DFT results

In the lab, CsAuCl3 (I4/mmm) shows a volume of 30.49 Å³/atom (diffraction). According to DFT (PBE), tetragonal CsAuCl3 has a cell volume per atom of 33.0 A^3/atom. Measurements on InCl3 (C2/m) find a formation enthalpy of -128.4 kcal/mol (298 K). At the DFT (PBE) level, InCl3 (C2/m) shows a ΔH_f of -1.16 eV atom⁻¹. At the G0W0@HSE06 level, Sr2BN2(N3) (P-6m2) (start: HSE06) shows a minimum direct G0W0 band gap (HSE06 starting point) of 4.86 eV and a minimum direct gap minus fundamental gap (G0W0 on HSE06) of 0.34 eV. At the DD-r2SCANH with spin-orbit coupling level, Ba3SiO3 (I-42m) shows a calculated band gap E_g of 1.42 eV. At the DFT (r2SCAN) level, NbCo3Pd4 (P4/mmm) shows a cell volume per atom of 13.8 A^3/atom. According to DFT (r2SCAN), KNiSnO4 (P2/c) has a cell volume per atom of 14.5 A^3/atom. According to DFT (PBEsol), La3Y4Ni3 (P63mc) has a total magnetic moment per atom of 0.00 μB/atom. At the hybrid DFT (HSE06) level, LiLuOF2 (Cmcm) shows a cell volume per atom of 11.5 A^3/atom. According to G0W0 with spin-orbit coupling, Li2SiF6 (P312) has a calculated band gap E_g of 14.15 eV. At the r2SCAN+U level, Ac2MnReO6 (Fm-3m) shows a max. atomic moment of 4.08 Bohr magnetons, a saturation magnetization of 0.17 T and a magnetic energy difference ΔE = E_other − E_FM (lowest-energy other order) of -101 meV per magnetic atom. At the r2SCAN+rVV10 level, HgIn2SeS3 (P1) shows a total magnetic moment per atom of 0.00 μB/atom. According to DFT (r2SCAN), ordered Mg0.8Cd0.2Se0.2S0.8 (I-4) has a ρ_calc of 2.90 g cm⁻³, a decomposition energy (negative if stable) of 53 meV atom⁻¹ and a cohesive energy (E_coh) of 3.67 eV atom⁻¹.